Calculated properties

Sn3Sb2Se6 in #162; r2SCAN (remark: doubtful); density of states within about 0.4 eV of the Fermi level: 0.121 states/eV per atom
EuFCl in P4/nmm, (100) surface, 4.0 Å film; HSE06; electron affinity: 1.86 eV
open-framework Si (Si24) in Cmcm, Te substituting for Si (site 2 of 3), 1 in 36; MS0 (remark: doubtful); net spin moment of the cell: 0.223 μB; largest spin moment on one atom: 0.033 μB
(110) half-Heusler MgLiN surface, 3.5 Å thick film; GW (G₀W₀@r2SCAN); calculated smallest direct gap: 2.653 eV [expt.: bulk MgLiN (alloy, Fm-3m): band gap 3.2 eV (photoacoustic spectroscopy)]
(110) ordered In0.5Al0.5P surface in #122, 4.0 Å thick film; GW (G₀W₀@r2SCAN); calculated band gap: 3.66 eV [expt.: In0.5Al0.5P (zincblende random alloy, F-43m): smallest direct gap 2.6 eV (film, low-temperature optical absorption)]
AlAg6Mg in #187; PBEsol (remark: doubtful); density of states within about 0.4 eV of the Fermi level: 0.305 states/eV per atom
W5Mo3 in P4/mmm, (110) surface, 8.9 Å film; PET-OMat-S (machine-learned potential); surface energy: 3.04 J/m2
Ca2Sc2Sb2P in I4/mmm; PBEsol; formation energy: -1.09 eV/atom
Sn2Ag3Ni3 in #166; PBEsol; density of states within about 0.2 eV of the Fermi level: 0.418 states/eV per atom
(100) Bi2CdCa2 surface in #36, 9.5 Å thick film; PBEsol; ionization potential: 3.90 eV
CuCoRu in #164; SevenNet-0 (machine-learned potential); bulk modulus: 196 GPa
HfMn5O6 in P-6; LDA (remark: not the ground state); calculated band gap: 0.00 eV
Ba8Rh3Ag in R-3m, neutral Ba interstitial, 24-atom cell, from the pure elements; SevenNet-l3i5 (machine-learned potential) (remark: doubtful: it relaxed to a cell whose proportions differ from the given one's by over 8%); formation energy: 0.69 eV
AuPtTi6 in #200, zinc at the gold position, 1 out of 4; MACE-MPA-0 (machine-learned potential); substitution energy: 1.09 eV
Fe3Cr5Mn3Si5 in #160; MACE-MPA-0 (machine-learned potential); bulk modulus: 170 GPa
SnMg4Sr2Ge3 in #21, sodium at the strontium position, 1 out of 6; r2SCAN; lattice constant a: 6.491 Å; lattice constant b: 6.478 Å; lattice constant c: 11.58 Å; mean distance from the doped site to its 16 nearest neighbours: 3.583 Å; change in volume per atom: -0.245 %
Li3H3N2 in Pm; r2SCANh; calculated widest gap near the Fermi level: 3.201 eV; calculated gap between filled and empty levels: 3.201 eV
MgGa6Al in P4/mmm, neutral Mg vacancy, 32-atom cell; r2SCAN+SOC; density of states within about 0.4 eV of the Fermi level: 0.348 states/eV per atom
pseudowollastonite-type SrSiO3, manganese at the silicon position (site 2 of 2), 1 out of 6; r2SCAN; net spin moment of the cell: 3 μB; largest spin moment on one atom: 2.407 μB
Sb2TeSe2 in #12; r2SCAN+D3(BJ); calculated band gap: 0.19 eV
(100) ordered Cd0.8Hg0.2Te surface in #119, 6.9 Å thick film; rev-vdW-DF2; electron affinity: 3.88 eV
RuSrP in #129; HSE06; density of states within about 0.2 eV of the Fermi level: 0.407 states/eV per atom
(101) CuHfGe2 surface in #129, 10.4 Å thick film; LDA (remark: doubtful: it includes the strain energy of another functional's geometry); surface energy: 1.92 J/m2
(11-20) Al2AgAu2Mg surface in #164, 9.0 Å thick film; PBEsol; work function: 4.58 eV